DFT results

Calculations on MgSnO3 (magnesium metastannate) [R32] with PET-OMAD-S (machine-learned potential) yield a mean atomic volume of 11.3 Å^3/atom. With DFT (PBEsol), we obtain for NiRhNb [P6_3/mmc] a mean atomic volume of 13.7 Å^3/atom. Calculations on layered hexagonal MoMgN2 (under biaxial strain of +3% in the (0001) plane) with DFT (r2SCAN) yield a mean atomic volume of 10.1 Å^3/atom. Measurements on unstrained MoMgN2 (P63/mmc) find a volume of 9.68 Å³/atom (298 K, diffraction). Calculations on AlVO2 [R-3m] with rMS-RPBEl (remark: doubtful: the cells may be in different spin or electronic states, so their differences needn't come from the stated change) yield a mean atomic volume of 10.6 Å^3/atom. With HSE12, we obtain for TiInSi [Cmcm] a mean atomic volume of 17.1 Å^3/atom. Calculations on AlInSe3 [C2/m] (under an applied pressure of 3 GPa) with rVV10 yield a mean atomic volume of 25.3 Å^3/atom. Calculations on NaAlTe2 [I-42d] with PET-MAD-S 1.6 (machine-learned potential) yield a mean atomic volume of 33.8 Å^3/atom. With LAK, we obtain for In2Al2AsBi3 [P3m1] a mean atomic volume of 35.0 Å^3/atom. With DFT (PBEsol), we obtain for SnCa2Te3 [Immm] (uniaxial [010] strain of -2%) a mean atomic volume of 30.9 Å^3/atom. With optB86b-vdW, we obtain for CdLa2N2 [I4/mmm] a mean atomic volume of 19.4 Å^3/atom. With MACE-MPA-0 (machine-learned potential), we obtain for A15 RhNb3 a mean atomic volume of 17.3 Å^3/atom. As measured, RhNb3 (Pm-3n) has a volume of 16.73 Å³/atom (diffraction). With PBE0, we obtain for tetragonal zircon BVO [I4_1/amd] (uniaxial [100] strain of +1.6%) a mean atomic volume of 14.4 Å^3/atom. As measured, unstrained BiVO4 (I41/amd) has a volume of 14.63 Å³/atom (diffraction). Calculations on NiNb2 [Fmmm] with hybrid DFT (HSE06) yield a mean atomic volume of 15.2 Å^3/atom. With hybrid DFT (HSE06), we obtain for SrNiSn3 [I4mm] a mean atomic volume of 24.4 Å^3/atom. Experiment gives SrNiSn3 (I4mm) a volume of 24.44 Å³/atom (diffraction). Calculations on SnC2N2Se2 [P-1] with r2SCAN+rVV10 yield a mean atomic volume of 21.1 Å^3/atom. Calculations on BSi2P [I-42d] (under an applied pressure of 4 GPa) with PET-MAD-S 1.6 (machine-learned potential) yield a mean atomic volume of 14.7 Å^3/atom. With DFT (LDA), we obtain for Cu5W [P-62m] a mean atomic volume of 11.8 Å^3/atom. With DFT (PBEsol), we obtain for 8H-SiC [P63mc] (+0.5% biaxial strain in the (0001) plane) a mean atomic volume of 10.4 Å^3/atom. When unstrained SiC (8-layer polytype, P63mc) is measured, the volume is 10.34 Å³/atom (diffraction). With hybrid DFT (HSE06), we obtain for Al2B4As3PSb2 [Cm] a mean atomic volume of 17.7 Å^3/atom. With hybrid DFT (HSE06), we obtain for GdSiO [C2/m] a mean atomic volume of 17.8 Å^3/atom. Calculations on Ga2CrS4 [P-3m1] with rVV10 yield a mean atomic volume of 20.8 Å^3/atom. Calculations on Ga2AlAg3Au3Y3 [Imm2] with DFT (r2SCAN) yield a mean atomic volume of 19.6 Å^3/atom. Calculations on Sb3Ga2PAs4 [Imm2] with PET-OMat-S (machine-learned potential) yield a mean atomic volume of 28.5 Å^3/atom. With SevenNet-l3i5+D3(BJ) (machine-learned potential), we obtain for tetragonal yttrium oxyfluoride a mean atomic volume of 13.6 Å^3/atom. Measurements on YOF (R-3m) find a volume of 13.10 Å³/atom (diffraction). With DFT (PBEsol), we obtain for Mg2Ba3 [P-3m1] a mean atomic volume of 46.4 Å^3/atom. Calculations on AlCuAg2 [P4mm] with MS-B86bl yield a mean atomic volume of 15.1 Å^3/atom. With hybrid DFT (HSE06), we obtain for Sn3Si5GeC3 [Cm] (under biaxial strain of +3% in the (001) plane) a mean atomic volume of 19.0 Å^3/atom. Calculations on MoWO6 [R3m] (uniaxial [0001] strain of +2%) with PET-MAD-S 1.6 (machine-learned potential) yield a mean atomic volume of 14.3 Å^3/atom. Calculations on Al2Ni3CuTi2 [P-4m2] with EAM (force field) yield a mean atomic volume of 14.0 Å^3/atom. With DFT (PBEsol), we obtain for LiAsF6 (lithium hexafluoroarsenate) [Fm-3m] a mean atomic volume of 13.6 Å^3/atom. With DFT (PBEsol), we obtain for InHf3 [Pm-3n] a mean atomic volume of 21.0 Å^3/atom. Calculations on AlYI4 [C2/m] with r2SCAN+rVV10 yield a mean atomic volume of 40.1 Å^3/atom.